First-principles data

Ag5LaBa2S6 (No. 12), -1.2% biaxial strain in the (001) plane by HSE06@PBE => calculated VBM–CBM gap 2.3 eV
Cu2TaNbO6 (R3) by PBE => calculated VBM–CBM gap 0.5 eV
rhombohedral perovskite GaLaO3, +1.5% uniaxial strain along [0001] by PBE => calculated VBM–CBM gap 3.3 eV; vs experiment: unstrained GaLaO3 (orthorhombic perovskite, Pnma): band gap = 4.4 eV
GaAlN2 (P3m1) by PBE0@PBE => calculated VBM–CBM gap 4.7 eV
W2TeO9 (No. 65), +3% shear strain between [100] and [001] by WC => calculated VBM–CBM gap 0.3 eV
VBa2SbO6 (No. 123) by PBE => calculated VBM–CBM gap 0.0 eV
ordered Ge0.625Si0.375 (No. 156) by GW (G₀W₀@PBEsol) => calculated VBM–CBM gap 0.8 eV
Mg3ZnO4 (Cmmm) by PBE+D3 => calculated VBM–CBM gap 3.2 eV
ordered In0.5Ga1.5O3 (No. 8), -2.4% biaxial strain in the (100) plane by PBEsol => calculated VBM–CBM gap 1.7 eV; vs experiment: In0.5Ga1.5O3 (alloy): band gap = 4.55 eV (film)
w-BN, +0.8% biaxial strain in the (10-10) plane by r²SCAN+D3(BJ)-ATM => calculated VBM–CBM gap 5.7 eV; vs experiment: unstrained BN (phase not stated): band gap = 5.9 eV (298 K)
ordered Sc0.5In0.5N (No. 166) by HSEsol+SOC => calculated VBM–CBM gap 3.0 eV
Cu2CdSnO4 (C2/m), -0.75% biaxial strain in the (001) plane by LDA+U => calculated VBM–CBM gap 0.3 eV
TaRuPb2O6 (No. 123), +1% uniaxial strain along [001] by PBEsol => calculated VBM–CBM gap 0.0 eV
ordered In1.5Al0.5O3 (No. 146) by mBJ => calculated VBM–CBM gap 3.4 eV
Bi2Se3, 2D form by PBE => calculated VBM–CBM gap 0.9 eV
wurtzite BAs by HSE06 => calculated VBM–CBM gap 1.9 eV; vs experiment: BAs (cubic (zinc blende), F-43m): band gap = 1.82 eV (single crystal, 300 K, UV-visible absorption)
ZnCuS2 (No. 156) by WC => calculated VBM–CBM gap 0.0 eV
MgCaAsI (No. 25) by PBE+SOC => calculated VBM–CBM gap 1.1 eV
Mn2OTe (No. 166) by SCAN => calculated VBM–CBM gap 0.0 eV
CrN (No. 139), -1.6% uniaxial strain along [110] by revPBE => calculated VBM–CBM gap 0.0 eV
Zn2CdMgSe4 (No. 6) by PBE0 => calculated VBM–CBM gap 2.8 eV
SnPbSSe (No. 160) by HSE06 (remark: doubtful: the step to a band edge, which was taken from another method's bands, may not hold here) => calculated VBM–CBM gap 0.0 eV
4H-SiC, -2.4% biaxial strain in the (0001) plane, other dimensions held by HSE06@PBE => calculated VBM–CBM gap 3.0 eV; vs experiment: unstrained SiC (4H, P63mc): band gap = 3.23 eV (300 K)
SnSi2O6 (C222), on the lattice of GeSi2O6 by HSE06@PBE => calculated VBM–CBM gap 5.1 eV